Calculated properties

We ran DFT (PBEsol) on rhombohedral InGa3AsSb3 (R3m) and found that its elastic Debye temperature is 239.4 K.
We ran SG4 on orthorhombic Cu4In3Bi (Pmm2) and found that its density of states within about 0.4 eV of the Fermi level is 0.376 states/eV per atom.
We ran DFT (PBEsol) on a neutral Ge interstitial in Sc7Ge2Te2 (Imm2) (33-atom cell, from the pure elements) and found that its formation energy is -0.15 eV.
When the trigonal CsNaCd2Sb2(11-20) surface (P-3m1) (12.1 Å film) is calculated with DFT (PBEsol), the surface energy is 0.32 J/m².
We ran rev-vdW-DF2 on HfZrI4Cl2 (C2) (remark: doubtful) and found that its density of states within about 0.4 eV of the Fermi level is 0.542 states/eV per atom.
When a neutral Te-site vacancy (next to 4 Hg) in orthorhombic CdHg3S2Te2 (Amm2) (32-atom cell, from the pure elements) is calculated with PET-MAD-S 1.6+D3(BJ) (machine-learned potential), the formation energy is 1.55 eV.
When neutral Pd on the Ag site in cubic Pd2AgZn (Fm-3m) (32-atom cell) is calculated with HSE06 hybrid DFT, the density of states within about 0.4 eV of the Fermi level is 0.177 states/eV per atom.
When the triclinic TaNb3Mo(010) surface (P-1) (10.3 Å film) is calculated with r2SCAN meta-GGA, the surface energy is 2.56 J/m².
When Ag on a lattice site in Mo (1 in 32) is calculated with MS1, the density of states within about 0.4 eV of the Fermi level is 0.625 states/eV per atom.
We ran MACE-MPA-0 (machine-learned potential) on a neutral Co-site vacancy (site 3 of 3) in monoclinic Hf2ZrCo9 (C2/m) (36-atom cell, from the pure elements) and found that its formation energy is 1.87 eV.
When the triclinic ScSeS(100) surface (P-1) (14.9 Å film) is calculated with r2SCAN meta-GGA, the theoretical smallest direct gap is 0.988 eV.
We ran PBE0 on In on the Pb site (site 1 of 2) in rhombohedral LiScPb2O6 (R3) (12.5% In) (remark: doubtful: the run may have ended in a false, metastable or unconverged electronic or spin state) and found that its theoretical widest gap near the Fermi level is 2.034 eV and its theoretical gap between filled and empty levels is 0.000 eV.
When FeRhAs2 (Pmn21) is calculated with HSE06 hybrid DFT, the theoretical band gap is 0.00 eV.
When the (110) surface of Cu2Ge3O8 (C2/m) (9.7 Å film) is calculated with r2SCAN meta-GGA (remark: not the ground state; doubtful: two programs disagree under PBEsol), the largest spin moment on one atom is 0.702 μB.
We ran r2SCAN+D3(BJ) on 4H-AgI and found that its volume is 32.0 Å³ per atom. Experimentally, AgI (P6mm) has a volume of 34.45 Å³/atom (diffraction).
We ran r2SCAN meta-GGA on the (11-20) surface of hexagonal Gd2O3 (P-3m1) (3.7 Å film) (remark: doubtful: it includes the strain energy of another functional's geometry) and found that its surface energy is 1.25 J/m².
When a neutral Cu-site vacancy in rhombohedral Cs2RbK2CuSb2 (R-3m) (32-atom cell) is calculated with revPBE0 (remark: doubtful), the theoretical widest gap near the Fermi level is 1.333 eV and the theoretical gap between filled and empty levels is 1.333 eV.
We ran r2SCAN+SOC on the (010) surface of Y4SnTe4 (C2/m) (4.3 Å film) and found that its ionization energy is 4.61 eV.
When Li on the Pd site in cubic Pd6Cu2B (Fm-3m) (1 in 24) is calculated with DFT (PBEsol) (remark: doubtful), the substitution energy is -0.36 eV.
We ran WC on a neutral Ba-site vacancy in tetragonal BaCaLa2Rh (P4/mmm) (30-atom cell, from the pure elements) (remark: doubtful: it includes the strain energy of another functional's geometry) and found that its formation energy is 1.62 eV.
We ran optB88-vdW on Au on the In site in CuAu-ordered CuInS2 (1 in 8) (remark: doubtful) and found that its net spin moment of the cell is 0.002 μB.
We ran HSE12s on tetragonal Sr2TiRuO6 (P4/mmm) (remark: doubtful: a missing or small moment may come from starting with too little spin, or none) and found that its volume is 11.7 Å³ per atom.
We ran r2SCAN meta-GGA on Ge on the Bi site in rhombohedral LaYBi2 (R-3m) (1 in 14) and found that its substitution energy is 0.96 eV.
When the tetragonal MgCd4O5(100) surface (I-4) (7.8 Å film) is calculated with HSE03, the theoretical band gap is 0.96 eV.